Computed values

## cadmium(II) oxide (Fm-3m, no. 225), -1.6% biaxial strain in the (001) plane
HISS results
remark: without LO-TO splitting
highest Γ-point phonon frequency: 304 cm^-1
lab value: unstrained CdO (rocksalt, Fm-3m): highest zone-centre phonon = 262 cm⁻¹ (infrared measurements)

## Sn2ZrS2Se4 (P-3m1, no. 164)
rVV10 results
remark: without LO-TO splitting
highest Γ-point phonon frequency: 291 cm^-1